First-principles data

compound; symmetry; system; theory; remark; result; expt.
wurtzite AlSb; P63mc; sheared by +4.5% between the [1-100] and [0001] axes; DFT-LDA; -; "elastic strain energy 4.233 meV/atom; shear stress 1.058 GPa"; -
In4PAs3; P3m1; -; GFN1-xTB (tight binding); without LO-TO splitting; ω_max(Γ) 335 cm⁻¹; -
MnFeNi6; Fm-3m; (001) in-plane biaxial strain of -2.25%, no out-of-plane cell relaxation; MEAM (force field); -; "elastic strain energy 14.81 meV/atom; mean in-plane normal stress in the tension-positive convention -9.902 GPa"; -
ScTaO4; P-4m2; -; GW (G₀W₀@PBE); -; calculated VBM–CBM gap 3.83 eV; -
In2PSb; P3m1; -; RPBE; -; average volume per atom 32.0 Å³ per atom; -
MnFePt2; Pmmm; -; MACE-MPA-0 (machine-learned potential); -; bulk modulus B0 194 GPa; -
Ba3WO6; Fm-3m; -; vdW-DF; -; average volume per atom 18.4 Å³ per atom; -
Mg3SSeTe; P3m1; -; GGA-PBEsol; -; elastic Debye temperature θD 237.3 K; -
CdZnS2; P3m1; -; HSEsol; -; calculated VBM–CBM gap 2.43 eV; -
monoclinic HfO2; P21/c; ε_biax = -3% in the (100) plane; GGA-PBE; -; average volume per atom 11.4 Å³ per atom; unstrained HfO2 (P21/c): volume 11.53 Å³/atom (diffraction)
Mo3Al; Pm-3n; fixed V3Al cell; AM05; -; electronic density of states near the Fermi level (within about 0.2 eV) 0.324 states/eV per atom; -
Sn2MgO3; Cmm2; -; r²SCAN; -; average volume per atom 17.8 Å³ per atom; -